Calculated properties

- indium nitride [F4̄3m]: DFT-HSE06 calculated band gap 0.19 eV; vs measured: band gap 0.61 eV (zincblende, direct)
- Bi₂PbTe₄ [I4̄m2], P = 1.5 GPa: DFT-PBEsol lattice constant a 6.200 Å, lattice constant c 12.32 Å, density 7.966 g/cm³, mean distance to the nearest neighbour 3.074 Å, shortest distance from Te to its first shell of neighbours 3.039 Å, longest distance from Te to its first shell of neighbours 3.125 Å; vs measured: Bi2PbTe4 (trigonal, R-3m) at ambient pressure: density 7.93 g/cm³ (X-ray density)
- Cd₄Hg₂Se₅Te [P3m1]: Stillinger-Weber (force field) elastic constant C44 22.47 GPa, Poisson's ratio (Hill average) 0.291, longitudinal speed of sound in a polycrystal 3.530 km/s, transverse speed of sound in a polycrystal 1.917 km/s, elastic Debye temperature 207.9 K
- InBiGaAlSb4 [Ama2]: DFT-r2SCAN energy of formation -0.05 eV/atom
- C₂Hf₃N₃Zr₂ [Cm]: DFT-PBE lattice constant a 10.80 Å, lattice constant b 3.258 Å, lattice constant c 7.991 Å, density 10.65 g/cm³, mean distance to the nearest neighbour 2.279 Å, β of the conventional cell 119.6 °
- L10 FeNi [P4/mmm], -1% uniaxial strain along [110]: EAM (force field) lowest optical phonon at the zone centre (negative if imaginary) 358.6 cm⁻¹
- TaNbSiGe [Pmm2], at 6 GPa: DFT-r2SCAN density of states within about 0.2 eV of the Fermi level 0.328 states/eV per atom
- Ge₄Si₅Sn₃ [P3m1], (0001) in-plane biaxial strain of -1%: GFN1-xTB (tight binding) energy relative to the unstrained cell 1.894 meV/atom, mean in-plane stress, positive in tension -1.169 GPa
- Si₅Sn [P3m1], (0001) in-plane biaxial strain of +1%: DFT-PBE (remark: without LO-TO splitting) top optical phonon 474 cm-1
- ordered Cd₀.₈Hg₀.₂Te [I4̄]: HSE06@PBE calculated smallest direct gap 1.135 eV; vs measured: Cd0.8Hg0.2Te (alloy, F-43m): band gap 1.05 eV (300 K, optical transmission)
- wurtzite ZnO [P63mc]: DFT (LDA) energy of formation -1.72 eV/atom; vs measured: formation enthalpy -348.3 kJ/mol (zincite, 298 K)
- CoNiGeSi [Pmmm]: MACE-MPA-0 (machine-learned potential) (remark: without LO-TO splitting) top optical phonon 260 cm-1